DFT-PBEsol run on scheelite-type PbWO4 in I41/a finished: calculated bandgap energy = 3.07 eV; vs experiment: optical gap 4.2 eV (room-temperature reflectance maximum)
optB88-vdW run on hexagonal Pt2Si3 in P63/mmc, no. 194 finished: calculated bandgap energy = 0.00 eV
PBE0@PBE run on orthorhombic ordered Sn0.5Si0.5O2 in C2221, no. 20 finished: calculated bandgap energy = 5.66 eV
HSE06@PBE run on CuPt-type In0.5Ga0.5P (11-20), film 6.0 angstroms in thickness finished: calculated bandgap energy = 1.09 eV; vs experiment: bulk In0.5Ga0.5P (CuPt-ordered, R3m): band gap 1.85 eV (298 K, ordered alloy, smallest gap observed)
HSE06@PBE run on zinc-blende AlAs in F-43m finished: calculated bandgap energy = 2.09 eV; vs experiment: band gap 2.17 eV (298 K)
HSE06@PBE run on orthorhombic PbSe in Cmcm, no. 63, 2D form, 2-layer-thick film finished: calculated bandgap energy = 1.56 eV; vs experiment: bulk PbSe (halite, Fm-3m): band gap 0.27 eV
DFT-PBEsol run on monoclinic TaNbO5 in Pm, no. 6 finished: calculated bandgap energy = 1.79 eV
HSEsol run on BiTeCl in P63mc, sheet, 2 layers finished: calculated bandgap energy = 1.64 eV; vs experiment: BiTeCl (P63mc): band gap 0.77 eV (an absorption edge that doping may raise slightly, at 5 K, by infrared transmission, on thin flakes)